DFT results

When Ba₂AlBiO₆ (space group Fm3̄m) is calculated with r²SCAN+D3(BJ) (remark: doubtful), the hole mass (harmonic mean over directions) is 1.000 m_e.

We ran vdW-DF2 on Li₃AuCl₄ (space group R3m) (remark: doubtful) and found that its hole mass (harmonic mean over directions) is 4.204 m_e.

We ran DFT-PBEsol on Sr2Al4Te5Se3 (space group P1) and found that its hole mass (harmonic mean over directions) is 0.597 m_e, its shear modulus (Hill average) is 16.99 GPa, its Young's modulus (Hill average) is 42.62 GPa, its highest zone-centre vibration of the computed cell is 391.6 cm⁻¹, its energy of mixing from SrAl2Te4 and SrAl2Se4 in the P4/nbm structure is 16.85 meV/atom and its Poisson's ratio (Hill average) is 0.254.

We ran rVV10 on ZrVS₃Se (space group P3m1) and found that its magnetic moment is 0.17 μB/atom.

When Cd2Zn4S3Se3 (space group P3m1) (-0.5% biaxial strain in the (10-10) plane) is calculated with PET-OMAD-S (machine-learned potential) (remark: without LO-TO splitting), the highest zone-center phonon is 323 cm-1.

When stannite Cu₂ZnSiTe₄ (uniaxially strained by -1.5% along [110]) is calculated with B3LYP, the calculated smallest direct gap is 1.246 eV, the energy relative to the unstrained cell is 1.392 meV/atom and the uniaxial stress, positive in tension is -1.062 GPa. Experiment gives unstrained Cu2ZnSiTe4 (stannite, I-42m) a band gap of 1.47 eV (300 K, direct).

When AuSn₂In (space group I4̄m2) is calculated with DFT-PBEsol, the density of states within about 0.2 eV of the Fermi level is 0.398 states/eV per atom, the mean Fermi velocity is 10.68 10⁵ m/s, the Drude plasma energy (mean over directions) is 8.097 eV, the Drude plasma energy (in the basal plane) is 7.648 eV, the Drude plasma energy (along c) is 8.929 eV and the resistivity times mean free path, ρλ (mean over directions) is 9.488 10⁻¹⁶ Ω m².

When Cu3TaSeS2Te (space group Cm) is calculated with DFT-PBEsol, the hole mass (harmonic mean over directions) is 0.510 m_e, the shear modulus (Hill average) is 27.36 GPa, the Young's modulus (Hill average) is 67.80 GPa, the highest zone-centre vibration of the computed cell is 405.7 cm⁻¹, the energy of mixing from Cu3TaS3Te and Cu3TaSe3Te in the R3m structure is -0.504 meV/atom and the Poisson's ratio (Hill average) is 0.239.

We ran DFT-PBEsol on Ta₅V (space group P4/mmm) (uniaxially strained by -3% along [110]) and found that its calculated band gap is 0.00 eV.

When CaMnAgGe₂ (space group F222) is calculated with DFT-r2SCAN, the density is 5.833 g/cm³, the mean distance to the nearest neighbour is 2.676 Å, the mean distance from Ag to its 4 nearest neighbours is 2.602 Å and the mean distance from Mn to its 4 nearest neighbours is 2.602 Å.

We ran sX-LDA on GaSiCN (space group P3m1) and found that its calculated smallest direct gap is 3.701 eV.

When Mg₅InGa (space group P4/mmm) is calculated with SCAN+rVV10 (remark: doubtful: the k-mesh, or the interpolation on it, may be too coarse), the density of states within about 0.2 eV of the Fermi level is 0.308 states/eV per atom.

When PdAuZn (space group I4mm) (+1.5% biaxial strain in the (001) plane) is calculated with DFT-r2SCAN (remark: without LO-TO splitting), the highest zone-center phonon is 191 cm-1.

When LaPdPb₂Si (space group I4mm) is calculated with TM, the volume is 24.1 Å³/atom.

When zinc-blende magnesium telluride (under biaxial strain of +0.8% in the (001) plane) is calculated with DSH, the calculated band gap is 3.68 eV. Experimentally, unstrained MgTe (F-43m) has a band gap of 3.5 eV (quoted in the Experimental column of Table 1).

When Sc3As2Bi (space group P-3m1) is calculated with DFT-PBEsol, the bulk modulus is 82 GPa.